First-principles data

Compound; Symmetry; Case; Functional; Remark; Result; expt.
BaNpP2O8; C2/c, No. 15; -; hybrid DFT (HSE06); -; "computed maximum gap around the Fermi energy 3.773 eV; computed HOMO-LUMO gap 3.773 eV; largest local spin magnetic moment μ_spin 2.659 μ_B"; -
InGa4Al3P8; P-42m; S substituting for P (next to 1 Al, 2 Ga and 1 In), 1 in 16; DFT (LDA); -; "computed maximum gap around the Fermi energy 1.190 eV; computed HOMO-LUMO gap 0.000 eV"; -
BaSi4O9; P-6c2, No. 188; substitutional Se impurity at the O site (3-fold site), 1 out of 18; hybrid DFT (HSE06); -; "computed maximum gap around the Fermi energy 4.837 eV; computed HOMO-LUMO gap 4.837 eV"; -
Na2Te3Mo3O16; C2; neutral O vacancy (site 3 of 8), 24-atom cell; DFT-PBEsol; doubtful; computed maximum gap around the Fermi energy 1.815 eV; undoped Na2Te3Mo3O16 (C2): band gap = 2.95 eV
fergusonite LuTaO4; C2/c, No. 15; substitutional Ir impurity at the Lu site, 1 out of 4; PBE0; -; "computed maximum gap around the Fermi energy 4.140 eV; computed HOMO-LUMO gap 4.140 eV"; -
ZnIn2VO6; P1, No. 1; -; r2SCAN+D3(BJ)-ATM; doubtful; computed maximum gap around the Fermi energy 1.351 eV; -
GeS; -; substitutional Cu impurity at the Ge site in a sheet, 1 out of 16; DFT-PBEsol; -; "computed maximum gap around the Fermi energy 2.087 eV; computed HOMO-LUMO gap 0.000 eV"; -
scheelite-type CaWO4; -; substitutional Cd impurity at the Ca site, 1 out of 8; DD-r2SCANH; -; "computed maximum gap around the Fermi energy 6.721 eV; computed HOMO-LUMO gap 6.721 eV"; -
CsAuI4O12; C2, No. 5; substitutional N impurity at the O site (site 3 of 6), doped with 2.78% nitrogen; hybrid DFT (HSE06); -; "computed maximum gap around the Fermi energy 3.013 eV; computed HOMO-LUMO gap 3.013 eV; total spin magnetic moment of the cell 1 μ_B; largest local spin magnetic moment μ_spin 0.738 μ_B"; undoped CsAuI4O12 (C2): band gap = 2.6 eV
Bi3SbSe3Te3; Cm; Sn substituting for Bi (site 1 of 3), 1 in 12; HSE06+D3(BJ); doubtful: the k-mesh, or the interpolation on it, may be too coarse; computed maximum gap around the Fermi energy 0.586 eV; -
Zn2SiO4; I-42d, No. 122; substitutional C impurity at the Zn site, 1 out of 8; hybrid DFT (HSE06); -; "computed maximum gap around the Fermi energy 2.756 eV; computed HOMO-LUMO gap 2.756 eV"; undoped Zn2SiO4 (willemite, R-3): band gap = 5.4 eV
Zn2Cr3GaSe8; R-3m; neutral Se vacancy (next to 2 Cr, 1 Ga and 1 Zn), 28-atom cell; hybrid DFT (HSE06); "not the ground state; doubtful: the moment doesn't fit the electron count, so bands are partly filled on this k-mesh"; "computed maximum gap around the Fermi energy 0.249 eV; computed HOMO-LUMO gap 0.000 eV; total spin magnetic moment of the cell 19.75 μ_B; largest local spin magnetic moment μ_spin 3.596 μ_B"; -
AgGaSe2O8; C2/m; neutral Ga vacancy, 48-atom cell; DFT (r2SCAN); -; "computed maximum gap around the Fermi energy 2.001 eV; computed HOMO-LUMO gap 0.000 eV"; -
MgCd7Se4Te4; P3m1, No. 156; -; DFT-PBEsol; -; "computed maximum gap around the Fermi energy 0.201 eV; computed HOMO-LUMO gap 0.201 eV"; -
BaBr2; P31m, No. 157; -; evGW@r2SCAN; -; "computed maximum gap around the Fermi energy 6.495 eV; computed HOMO-LUMO gap 6.495 eV"; -
ZrSeTe; -; neutral Te vacancy in a sheet, 48-atom supercell; hybrid DFT (HSE06); -; "computed maximum gap around the Fermi energy 0.666 eV; computed HOMO-LUMO gap 0.000 eV"; -
Cd2GeSe4; I-4, No. 82; -; r2SCAN+D3(BJ); -; "computed maximum gap around the Fermi energy 1.468 eV; computed HOMO-LUMO gap 1.468 eV"; -
CsPbCO3F; P-6m2; Sn substituting for Pb, 1 in 6; hybrid DFT (HSE06); doubtful: the cell's symmetry or starting geometry may have kept it from a lower structure; "computed maximum gap around the Fermi energy 4.207 eV; computed HOMO-LUMO gap 4.207 eV"; undoped CsPbCO3F (P-6m2): band gap = 4.15 eV
Sr6Sn2O; P21/c, No. 14; -; hybrid DFT (HSE06); -; "computed maximum gap around the Fermi energy 0.418 eV; computed HOMO-LUMO gap 0.418 eV"; -
alpha-TeO2; -; substitutional P impurity at the O site, doped with 3.12% phosphorus; r2SCAN+rVV10; -; "computed maximum gap around the Fermi energy 1.431 eV; computed HOMO-LUMO gap 0.939 eV"; undoped TeO2 (P41212): band gap = 3.58 eV (powder, 295 K, diffuse reflectance)
BaLaCuS2Se; Cmcm, No. 63; neutral S self-interstitial, 36-atom supercell; TASK; -; "computed maximum gap around the Fermi energy 2.167 eV; computed HOMO-LUMO gap 2.167 eV"; -
InGa3AlN5; R3m, No. 160; -; hybrid DFT (HSE06); -; "computed maximum gap around the Fermi energy 2.067 eV; computed HOMO-LUMO gap 2.067 eV"; -
NaLiBa2H6; P4/mmm, No. 123; substitutional Cd impurity at the Na site, 1 out of 4; DFT (r2SCAN); -; "computed maximum gap around the Fermi energy 2.669 eV; computed HOMO-LUMO gap 0.000 eV"; -
TaNbV2O10; P1, No. 1; -; hybrid DFT (HSE06); -; "computed maximum gap around the Fermi energy 3.344 eV; computed HOMO-LUMO gap 3.344 eV"; -
In3Al5PAs7; Cm; Ge substituting for Al (site 2 of 5), 1 in 15; TASK; doubtful; computed maximum gap around the Fermi energy 0.946 eV; -
ZnSiO3; Ibam, No. 72; -; optB88-vdW; -; "computed maximum gap around the Fermi energy 3.487 eV; computed HOMO-LUMO gap 3.487 eV"; -
CuAlTe2; I-42d; -; MS-B86bl; -; "computed maximum gap around the Fermi energy 1.460 eV; computed HOMO-LUMO gap 1.460 eV"; band gap = 2.06 eV
ZnGeO3; Pnma, No. 62; substitutional P impurity at the Zn site, doped with 25% phosphorus; HSE12; doubtful: the cells may differ in a second way, such as a distortion that only some of them made, so their differences needn't come from the stated change; "computed maximum gap around the Fermi energy 1.191 eV; computed HOMO-LUMO gap 1.191 eV"; -
Ag2Al2S3Te; C2; Cl substituting for S (site 1 of 2), 1 in 12; DFT-PBEsol; -; "computed maximum gap around the Fermi energy 1.130 eV; computed HOMO-LUMO gap 0.000 eV"; -
stannite Cu2ZnGeTe4; -; -; r2SCANh; doubtful; computed maximum gap around the Fermi energy 0.367 eV; -
V2Si2O7; C2/m, No. 12; substitutional B impurity at the Si site, 1 out of 6; hybrid DFT (HSE06); doubtful: the cell isn't fully relaxed; "computed maximum gap around the Fermi energy 1.087 eV; computed HOMO-LUMO gap 0.601 eV; total spin magnetic moment of the cell 11 μ_B; largest local spin magnetic moment μ_spin 1.661 μ_B"; -
Sb2SSeTe; -; nanosheet; hybrid DFT (HSE06); -; "computed maximum gap around the Fermi energy 0.856 eV; computed HOMO-LUMO gap 0.856 eV"; -